Calculated properties

## AlAsB3P3 in No. 6, neutral V_B (next to 4 P), 32 atoms per supercell, pure elements as reference
HSE06 results
remark: doubtful: it includes the strain energy of another functional's geometry
formation enthalpy: 3.15 eV

## BaNiO5Y2 in No. 71
MACE-MPA-0 (machine-learned potential) results
remark: not the ground state
cell volume per atom: 14.1 Å³ per atom
expt.: volume = 13.63 Å³/atom (diffraction)

## NbRu6Ta2Ti3 in No. 99, Zr_Ta (site 2 of 2), 1/4 substitution
TM results
D(E) averaged from about 0.4 eV below to about 0.4 eV above EF: 0.938 states/eV per atom

## La4O2Sn3Sr2 in No. 139, neutral V_Sr, supercell size: 33 atoms
r²SCAN results
max. displacement of host atoms: 0.256 Å

## YH2Cl in P6/mmm, (11-20) surface, 15.2 Å film
HSE06 results
ionization energy: 5.12 eV

## B4C4Li3Na in No. 187
PET-OMAD-S (machine-learned potential) results
compression modulus: 138 GPa

## CuTeY2 in No. 63, (001) facet, film thickness 8.7 Å
PET-OMat-S (machine-learned potential) results
surface energy γ: 0.89 J/m^2

## Hf2Si2TaZr in No. 42, Nb_Hf, 1/12 substitution
PBEsol results
substitution energy E_sub: 0.30 eV

## Al2Fe3 in No. 43, (100) facet, film thickness 8.6 Å
r²SCAN results
remark: doubtful: the cells may differ in a second way, such as a distortion that only some of them made, so their differences needn't come from the stated change
D(E) averaged from about 0.2 eV below to about 0.2 eV above EF: 0.546 states/eV per atom
spin polarisation of the electronic states near the Fermi level: -41.07 %
maximum local spin moment: 2.710 Bohr magnetons

## SeZn in No. 160, (11-20) facet, film thickness 6.0 Å
r²SCAN results
calculated E_gap: 2.65 eV
expt.: bulk SeZn (F-43m): band gap = 2.8 eV (0 K)

## GdO4Sr2 in No. 55, (100) facet, film thickness 12.2 Å
PBEsol results
D(E) averaged from about 0.2 eV below to about 0.2 eV above EF: 0.591 states/eV per atom
spin polarisation of the electronic states near the Fermi level: 99.97 %
maximum local spin moment: 6.653 Bohr magnetons

## Ca2GeS4 in Ama2, Sn substituting for Ge, 1 in 4
B3LYP results
calculated largest eigenvalue gap in the neighborhood of the Fermi level: 4.073 eV
calculated HOMO-LUMO gap: 4.073 eV